{"formula": "BiMnO₃", "sg": "#14", "lab value": "BiMnO3 (monoclinic distorted perovskite, C2/c): saturation moment per atom = 0.784 μB (magnetization)", "xc": "r2SCAN+U", "total magnetic moment per atom [Bohr magnetons per atom]": 0.80}
{"formula": "BaCuSe₂", "sg": "#129", "xc": "r2SCAN", "total magnetic moment per atom [Bohr magnetons per atom]": 0.00}
{"formula": "SrHgTe₂", "sg": "#160", "xc": "r2SCAN+rVV10", "total magnetic moment per atom [Bohr magnetons per atom]": 0.00}
{"formula": "W₂Os₅AlB₂", "sg": "#127", "xc": "PBE", "total magnetic moment per atom [Bohr magnetons per atom]": 0.00}
{"formula": "SiBrF₃", "sg": "#160", "xc": "rev-vdW-DF2", "total magnetic moment per atom [Bohr magnetons per atom]": 0.00}
{"formula": "CaPb₂I₆", "sg": "#148", "xc": "vdW-DF-cx", "total magnetic moment per atom [Bohr magnetons per atom]": 0.00}
{"formula": "RaThBr6", "sg": "P-31c", "xc": "r2SCAN+rVV10", "total magnetic moment per atom [Bohr magnetons per atom]": 0.00}
{"formula": "Hf2OsPtSb2", "sg": "I-42d", "xc": "rev-vdW-DF2", "total magnetic moment per atom [Bohr magnetons per atom]": 0.00}